- Li2CaBeN2 in Pnnm: DFT-r2SCAN net magnetic moment μ 0.00 μB per atom
- RhTe6Cl3 in R-3c: r2SCAN+rVV10 net magnetic moment μ 0.00 μB per atom
- NaBeN in Cmce: DFT-HSE06 theoretical E_g (direct) 2.57 eV
- Cu3Mg4HfO12 in Im-3: DFT-PBEsol largest local moment 0.22 μB, magnetization 0.18 T, magnitude of the spin polarization at the Fermi level 100 %, energy of the lowest non-ferromagnetic order relative to the ferromagnetic state 6 meV per magnetic atom
- K2ReF6 in P-3m1: r2SCAN+rVV10 K_0 39 GPa
- Mn4Fe5Co in P4mm: DFT-r2SCAN formation energy per atom -0.03 eV per atom
- MnSn2F6 in P42/m: r2SCAN+U largest local moment 4.28 μB, magnetization 0.00 T, energy of the lowest non-ferromagnetic order relative to the ferromagnetic state -1 meV per magnetic atom
- vanadyl molybdate in Ama2: DFT-r2SCAN largest local moment 0.61 μB, magnetization 0.00 T, energy of the lowest non-ferromagnetic order relative to the ferromagnetic state -19 meV per magnetic atom [experiment: VMoO5 (P4/n): ordered moment = 0.41 μB (for V, 2 K, neutron powder diffraction)]